DFT results

1. monoclinic As1 Cs2 P1 Zn2 [C2/m]: optB88-vdW (remark: doubtful: it includes the strain energy of another functional's geometry) E_form -0.51 eV atom⁻¹
2. MoGeSi [C2/c]: DFT-r2SCAN E_form -0.16 eV atom⁻¹
3. orthorhombic Ge1 Pb4 Sn3 [Cmm2]: rev-vdW-DF2 (remark: doubtful: it includes the strain energy of another functional's geometry) E_form 0.21 eV atom⁻¹
4. orthorhombic Ag1 Ba1 Te3 Y1 [Cmcm]: SCAN+rVV10 (remark: doubtful: it includes the strain energy of another functional's geometry) E_form -1.43 eV atom⁻¹
5. orthorhombic Ga1 In4 P4 Sb1 [Imm2]: r²SCAN+SOC E_form -0.32 eV atom⁻¹
6. Ga2Al2S2Te3Se [P1]: MS2 (remark: doubtful: it includes the strain energy of another functional's geometry) E_form -0.63 eV atom⁻¹
7. orthorhombic Pb1 S2 Se2 Sn5 Te2 [Amm2]: r²SCAN+SOC E_form -0.34 eV atom⁻¹
8. orthorhombic As4 Sb1 Sc5 [Immm]: optB86b-vdW (remark: doubtful: it includes the strain energy of another functional's geometry) E_form -1.31 eV atom⁻¹
9. Al2S2BrI [Pmm2]: DFT (LDA) E_form -1.21 eV atom⁻¹
10. orthorhombic Lu1 Pd1 [Cmcm]: DFT-HSE06 E_form -1.07 eV atom⁻¹
11. M-YTaO₄ [C2/c]: DFT (LDA) E_form -3.67 eV atom⁻¹; vs experiment: formation enthalpy -2067 kJ/mol (powder, 298 K, oxide melt solution calorimetry)
12. Ba2Sr2CuPdO4Se2 [I-4m2]: LAK (remark: doubtful: it includes the strain energy of another functional's geometry) E_form -2.01 eV atom⁻¹
13. orthorhombic C1 Mo3 N3 Zr1 [Amm2]: DFT-PBEsol E_form -0.58 eV atom⁻¹
14. Zr2IrPtCu2Al2 [P-4m2]: DFT-HSE06 (remark: doubtful: it includes the strain energy of another functional's geometry) E_form -0.82 eV atom⁻¹
15. tetragonal Ag1 Cu1 La2 [P4/mmm]: DFT (LDA) E_form -0.15 eV atom⁻¹
16. trigonal Hg2 Pb1 S6 Sn3 [P-31m]: vdW-DF3-opt2 E_form -0.38 eV atom⁻¹
17. monoclinic Br4 Cl1 I1 Zr2 [Pm]: HSE06+D3(BJ) E_form -1.74 eV atom⁻¹
18. LiRbNa2Se2 [P4mm]: DFT-PBEsol E_form -0.96 eV atom⁻¹
19. K2NiF4-type Rb₂ZnF₄: DFT-r2SCAN E_form -2.86 eV atom⁻¹
20. orthorhombic Cd1 Mg1 Te2 [Pmm2]: DFT-r2SCAN E_form -0.81 eV atom⁻¹
21. KNaLi2S2 [P4mm]: DFT-PBEsol E_form -1.23 eV atom⁻¹
22. tetragonal Cu1 Hf1 Y1 [P4/nmm]: optB88-vdW E_form -0.15 eV atom⁻¹
23. triclinic Al2 Cd2 Te6 Zn1 [P1]: DFT-r2SCAN E_form -0.55 eV atom⁻¹
24. ZrAl2Ge [I4/mmm]: rev-vdW-DF2 E_form -0.49 eV atom⁻¹